First-principles data

With DFT-LDA, we obtain for Al2Ge2Se3S [Fmm2] a density of states within about 0.4 eV of the Fermi level of 0.222 states/eV per atom.
With BEEF-vdW, we obtain for Y2ZrTaAs2 [No. 71] a density of states within about 0.4 eV of the Fermi level of 0.775 states/eV per atom and an energy of mixing from YZrAs and YTaAs in the I4/mmm structure of 16.12 meV/atom.
With rVV10, we obtain for CdNSe3 [No. 148] a density of states within about 0.4 eV of the Fermi level of 0.227 states/eV per atom.
Calculations on Zr6CN5 [No. 155] with r²SCAN+rVV10 yield a density of states within about 0.4 eV of the Fermi level of 0.564 states/eV per atom.
With TM, we obtain for ordered V5In0.5Ga0.5 [No. 12] (remark: doubtful: the cell isn't fully relaxed) a density of states within about 0.4 eV of the Fermi level of 0.997 states/eV per atom.
Calculations on Ag10InSn [No. 12] (ε_biax = +1.5% in the (001) plane) with r²SCAN+SOC (remark: doubtful) yield a density of states within about 0.4 eV of the Fermi level of 0.256 states/eV per atom.
Calculations on ordered Ba2.5Sr0.5Zn [No. 139] with DFT (r2SCAN) yield a density of states within about 0.4 eV of the Fermi level of 1.114 states/eV per atom, a highest zone-centre vibration of the computed cell of 99.95 cm⁻¹ and an energy of mixing from Sr3Zn and Ba3Zn in the P4/mmm structure of -6.190 meV/atom.
Calculations on VMo3 [Fm-3m] with MS-PBEl yield a density of states within about 0.4 eV of the Fermi level of 0.541 states/eV per atom and an energy of mixing from Mo and V in the Im-3m structure of -110.5 meV/atom.
With HSE12s, we obtain for In2Sc3P5 [No. 12] a density of states within about 0.4 eV of the Fermi level of 0.113 states/eV per atom.
With hybrid DFT (HSE06), we obtain for SrCu2O3 [No. 59] (uniaxial strain ε = -1.5% along [001]) a density of states within about 0.4 eV of the Fermi level of 0.232 states/eV per atom, an energy relative to the unstrained cell of 1.026 meV/atom and a uniaxial stress, positive in tension of -1.601 GPa.
With DFT-LDA, we obtain for ordered In0.5Ga0.5VAs2 [No. 38] a density of states within about 0.4 eV of the Fermi level of 0.641 states/eV per atom, a spin polarisation near the Fermi level of 80.65 % and a largest spin moment on one atom of 1.749 μB.
Calculations on ZrSc2Pt3Pd3In3 [No. 44] (ε_biax = -1% in the (100) plane) with DFT (r2SCAN) yield a density of states within about 0.4 eV of the Fermi level of 0.483 states/eV per atom, an energy relative to the unstrained cell of 2.561 meV/atom and a mean in-plane stress, positive in tension of -2.404 GPa.
Calculations on MnWB4 [No. 71] with DFT (PBEsol) yield a density of states within about 0.4 eV of the Fermi level of 0.479 states/eV per atom, a spin polarisation near the Fermi level of 15.67 %, a highest zone-centre vibration of the computed cell of 876.0 cm⁻¹ and a largest spin moment on one atom of 2.531 μB.
With hybrid DFT (HSE06), we obtain for Hf2TiRh3Ni2B [No. 38] a density of states within about 0.4 eV of the Fermi level of 0.253 states/eV per atom and an energy of mixing from Hf3Rh3Ni2B and Ti3Rh3Ni2B in the P-62m structure of 15.17 meV/atom.
With vdW-DF3-opt1, we obtain for ordered ScNbSn0.75Ge0.25 [No. 107] a density of states within about 0.4 eV of the Fermi level of 0.800 states/eV per atom.
With r²SCAN+rVV10, we obtain for chromium disulfide (CrS2) [No. 205] a density of states within about 0.4 eV of the Fermi level of 0.139 states/eV per atom, a spin polarisation near the Fermi level of 15.43 % and a largest spin moment on one atom of 2.632 μB.
With DFT (r2SCAN), we obtain for TiAgZnIn [No. 35] a density of states within about 0.4 eV of the Fermi level of 0.546 states/eV per atom.
Calculations on Nb4Pt [No. 87] with HSE12s yield a density of states within about 0.4 eV of the Fermi level of 0.692 states/eV per atom.
Calculations on theta-Al2Cu [I4/mcm] with DFT (PBEsol) yield a density of states within about 0.4 eV of the Fermi level of 0.321 states/eV per atom.
Calculations on Ti2NbTa3N6 [R3] (on the lattice of Ti2NbMo3N6) with MS-PBEl yield a density of states within about 0.4 eV of the Fermi level of 0.353 states/eV per atom.
With DFT (PBEsol), we obtain for antiperovskite Ti3InC [Pm-3m] a density of states within about 0.4 eV of the Fermi level of 0.717 states/eV per atom, a shear modulus (Hill average) of 99.91 GPa, a Young's modulus (Hill average) of 247.8 GPa, an elastic constant C11 of 319.9 GPa, an elastic constant C12 of 78.56 GPa and an elastic constant C44 of 88.04 GPa.
With SCAN, we obtain for ordered WGe0.25Si1.75 [No. 25] a density of states within about 0.4 eV of the Fermi level of 0.108 states/eV per atom.
Calculations on ordered CaLaAl1.5Ga0.5Si2 [No. 8] with hybrid DFT (HSE06) yield a density of states within about 0.4 eV of the Fermi level of 0.347 states/eV per atom and an energy of mixing from CaLaAl2Si2 and CaLaGa2Si2 in the P-3m1 structure of 0.900 meV/atom.
With AM05, we obtain for ZrTi2Pd3Zn6 [No. 44] a density of states within about 0.4 eV of the Fermi level of 0.475 states/eV per atom.
In the lab, unstrained Mn3N2 (I4/mmm) shows an ordered moment of 3.4 μB (for Mn, 11 K, neutron powder diffraction). Calculations on η-manganese(II) nitride (ε_biax = +3% in the (001) plane) with PBEsol+SOC yield a density of states within about 0.4 eV of the Fermi level of 0.458 states/eV per atom, a largest spin moment on one atom of 3.354 μB and a largest orbital moment on one atom, in size of 0.010 μB.
Calculations on Sc3Pd [Immm] with DFT (r2SCAN) yield a density of states within about 0.4 eV of the Fermi level of 0.965 states/eV per atom and a highest zone-centre vibration of the computed cell of 239.8 cm⁻¹.
With DFT (PBEsol), we obtain for Ti3NbCo4Ni2Al2 [No. 8] a density of states within about 0.4 eV of the Fermi level of 0.882 states/eV per atom, a shear modulus (Hill average) of 60.47 GPa, a Young's modulus (Hill average) of 163.5 GPa, a highest zone-centre vibration of the computed cell of 343.3 cm⁻¹, a Poisson's ratio (Hill average) of 0.352 and a longitudinal speed of sound in a polycrystal of 6.144 km/s.
Calculations on MgYAu2 [P4/mmm] with HSEsol yield a density of states within about 0.4 eV of the Fermi level of 0.409 states/eV per atom.
With DFT (r2SCAN), we obtain for MgY3Si2 [P4/mmm] a density of states within about 0.4 eV of the Fermi level of 0.776 states/eV per atom and a highest zone-centre vibration of the computed cell of 237.1 cm⁻¹.
Calculations on CaMnRhP2 [No. 119] with optB86b-vdW yield a density of states within about 0.4 eV of the Fermi level of 0.489 states/eV per atom.
Calculations on TiCo2Al2 [I4/mmm] with DFT-LDA yield a density of states within about 0.4 eV of the Fermi level of 1.051 states/eV per atom, a spin polarisation near the Fermi level of -31.11 % and a largest spin moment on one atom of 1.242 μB.
Calculations on Ba2Sr2CuPdO4Se2 [I-4m2] with hybrid DFT (HSE06) yield a density of states within about 0.4 eV of the Fermi level of 0.239 states/eV per atom, a shear modulus (Hill average) of 36.39 GPa, a Young's modulus (Hill average) of 93.06 GPa, a highest zone-centre vibration of the computed cell of 545.9 cm⁻¹, a Poisson's ratio (Hill average) of 0.279 and a longitudinal speed of sound in a polycrystal of 4.450 km/s.